Simulation summary

Task: estimate the r2SCAN+rVV10 result for NaNb3Se6 (P6322).
Answer: max. atomic moment 0.33 μB, Js 0.00 T, magnitude of the spin polarization at the Fermi level 0.0 % and energy by which FM order is favored over the best competing order -6 meV per magnetic atom

Q: What does r2SCAN+U give for monoclinic Li15Mn7SbO24 (C2) (remark: the magnetic order is undecided)?
A: The max. atomic moment is 2.62 μB.

Task: estimate the DFT (PBEsol) result for triclinic CuZnGa4S8 (P1) (remark: the magnetic order is undecided).
Answer: max. atomic moment 0.17 μB, Js 0.03 T, magnitude of the spin polarization at the Fermi level 39 % and energy by which FM order is favored over the best competing order 1 meV per magnetic atom

Task: estimate the DFT (r2SCAN) result for orthorhombic Mn2P3 (Pcca) (remark: the magnetic order is undecided).
Answer: max. atomic moment 2.27 μB, Js 0.00 T and magnitude of the spin polarization at the Fermi level 0.0 %

Task: estimate the r2SCAN+U result for monoclinic TiTaO4 (Pc) (remark: the magnetic order is undecided).
Answer: max. atomic moment 0.69 μB, Js 0.17 T and energy by which FM order is favored over the best competing order 0.0 meV per magnetic atom

Task: estimate the DFT (r2SCAN) result for Li2GdPt2As2 (R-3m) (remark: the magnetic order is undecided).
Answer: max. atomic moment 7.04 μB, Js 0.00 T, magnitude of the spin polarization at the Fermi level 0.0 % and energy by which FM order is favored over the best competing order -1 meV per magnetic atom

Task: estimate the DFT (r2SCAN) result for tetragonal Sr2CoFeO6 (P4/mmm).
Answer: max. atomic moment 2.88 μB, Js 0.67 T, magnitude of the spin polarization at the Fermi level 55 % and energy by which FM order is favored over the best competing order 67 meV per magnetic atom
In the lab, SrFe0.5Co0.5O3 (alloy, Pm-3m) shows a saturation moment per atom of 0.604 μB.

Q: What does DFT (r2SCAN) give for hexagonal GdPt5 (P6/mmm)?
A: The max. atomic moment is 7.02 μB, the Js is 0.75 T, the magnitude of the spin polarization at the Fermi level is 3 % and the energy by which FM order is favored over the best competing order is 1 meV per magnetic atom.

Q: What does hybrid DFT (HSE06) give for hexagonal TlVCl3 (P63/mmc)?
A: The max. atomic moment is 2.44 μB, the Js is 0.00 T and the energy by which FM order is favored over the best competing order is -116 meV per magnetic atom.

Q: What does DFT (r2SCAN) give for rhombohedral Sr2CrRuO6 (R-3)?
A: The max. atomic moment is 2.39 μB and the Js is 0.59 T.

Q: What does DFT (r2SCAN) give for NaNi3GaO5 (P21/m)?
A: The max. atomic moment is 1.60 μB, the Js is 0.00 T and the energy by which FM order is favored over the best competing order is -107 meV per magnetic atom.

Task: estimate the DFT (r2SCAN) result for orthorhombic Fe2NiPd2Pt3 (Pmm2).
Answer: max. atomic moment 3.56 μB, Js 1.02 T, magnitude of the spin polarization at the Fermi level 52 % and energy by which FM order is favored over the best competing order 10 meV per magnetic atom

Q: What does DFT (r2SCAN) give for hexagonal Hf2V3Zn (P63/mmc)?
A: The max. atomic moment is 1.19 μB, the Js is 0.06 T, the magnitude of the spin polarization at the Fermi level is 6 % and the energy by which FM order is favored over the best competing order is -10 meV per magnetic atom.

Task: estimate the DFT (r2SCAN) result for TiFeCo4Si2 (P4/mmm).
Answer: max. atomic moment 3.10 μB, Js 1.03 T, magnitude of the spin polarization at the Fermi level 100 % and energy by which FM order is favored over the best competing order 13 meV per magnetic atom

Q: What does r2SCAN+U give for monoclinic CoMoCl5 (C2/m)?
A: The max. atomic moment is 2.64 μB, the Js is 0.00 T and the energy by which FM order is favored over the best competing order is -8 meV per magnetic atom.

Q: What does DFT (r2SCAN) give for tetragonal NaHgF6 (I-4)?
A: The max. atomic moment is 0.31 μB, the Js is 0.00 T and the energy by which FM order is favored over the best competing order is -1.9 meV per magnetic atom.

Task: estimate the DFT (r2SCAN) result for rhombohedral Ba2EuBiO6 (R-3) (remark: the magnetic order is undecided).
Answer: max. atomic moment 5.91 μB, Js 0.43 T and energy by which FM order is favored over the best competing order 0.0 meV per magnetic atom

Q: What does DFT (r2SCAN) give for VRe2Mn (Fm-3m)?
A: The max. atomic moment is 2.82 μB, the Js is 0.47 T, the magnitude of the spin polarization at the Fermi level is 44 % and the energy by which FM order is favored over the best competing order is 35.2 meV per magnetic atom.

Task: estimate the r2SCAN+U result for tetragonal RbTiF4 (P4/mbm).
Answer: max. atomic moment 0.69 μB, Js 0.00 T and energy by which FM order is favored over the best competing order -4 meV per magnetic atom

Q: What does DFT (r2SCAN) give for orthorhombic YMnAl (Amm2)?
A: The max. atomic moment is 3.77 μB, the Js is 0.01 T, the magnitude of the spin polarization at the Fermi level is 2 % and the energy by which FM order is favored over the best competing order is -111 meV per magnetic atom.

Q: What does r2SCAN+U give for orthorhombic Li2Co2(SO4)3 (I222)?
A: The max. atomic moment is 2.54 μB, the Js is 0.00 T and the energy by which FM order is favored over the best competing order is -4 meV per magnetic atom.

Task: estimate the DFT (r2SCAN) result for monoclinic Lu5Re2O12 (C2/m).
Answer: max. atomic moment 0.23 μB, Js 0.00 T and energy by which FM order is favored over the best competing order -3 meV per magnetic atom

Q: What does DFT (r2SCAN) give for hexagonal PaPtSi (P63/mmc)?
A: The max. atomic moment is 0.29 μB, the Js is 0.08 T, the magnitude of the spin polarization at the Fermi level is 29 % and the energy by which FM order is favored over the best competing order is 3.3 meV per magnetic atom.

Q: What does DFT (r2SCAN) give for Co2Al3 (P-3m1)?
A: The max. atomic moment is 0.54 μB, the Js is 0.18 T, the magnitude of the spin polarization at the Fermi level is 35 % and the energy by which FM order is favored over the best competing order is 3 meV per magnetic atom.

Task: estimate the r2SCAN+rVV10 result for monoclinic Y2FeBr2 (P21/m).
Answer: max. atomic moment 2.53 μB, Js 0.00 T, magnitude of the spin polarization at the Fermi level 0.0 % and energy by which FM order is favored over the best competing order -31 meV per magnetic atom

Q: What does r2SCAN+U+rVV10 give for monoclinic dicalcium ferrite (C2)?
A: The max. atomic moment is 3.64 μB, the Js is 0.00 T and the energy by which FM order is favored over the best competing order is -213 meV per magnetic atom.
When Ca2Fe2O5 (Pnma) is measured, the ordered moment is 4.5 μB (for Fe, 4.2 K).

Q: What does DFT (r2SCAN) give for cubic MnTi3N4 (Pm-3m)?
A: The max. atomic moment is 3.35 μB, the Js is 0.55 T, the magnitude of the spin polarization at the Fermi level is 7 % and the energy by which FM order is favored over the best competing order is 55 meV per magnetic atom.

Task: estimate the DFT (r2SCAN) result for MnNi (Pnma).
Answer: max. atomic moment 3.58 μB, Js 0.00 T, magnitude of the spin polarization at the Fermi level 0.0 % and energy by which FM order is favored over the best competing order -174.4 meV per magnetic atom

Q: What does DFT (r2SCAN) give for Ca2CoGe2 (C2/m)?
A: The max. atomic moment is 1.50 μB, the Js is 0.00 T, the magnitude of the spin polarization at the Fermi level is 0.0 % and the energy by which FM order is favored over the best competing order is -72 meV per magnetic atom.

Task: estimate the r2SCAN+U result for tetragonal LaBiCo2O6 (P4mm).
Answer: max. atomic moment 2.76 μB, Js 0.00 T and energy by which FM order is favored over the best competing order -198 meV per magnetic atom

Q: What does r2SCAN+U give for triclinic LiCrBO3 (P-1)?
A: The max. atomic moment is 3.10 μB, the Js is 0.00 T and the energy by which FM order is favored over the best competing order is -32 meV per magnetic atom.

Task: estimate the r2SCAN+U result for tetragonal manganese chromate (I41md).
Answer: max. atomic moment 2.66 μB, Js 1.04 T, magnitude of the spin polarization at the Fermi level 100 % and energy by which FM order is favored over the best competing order 25 meV per magnetic atom
Measurements on Mn0.5Cr0.5O2 (alloy, orthorhombically distorted rutile, CaCl2 type, Pnnm) find a saturation moment per atom of 0.107 μB.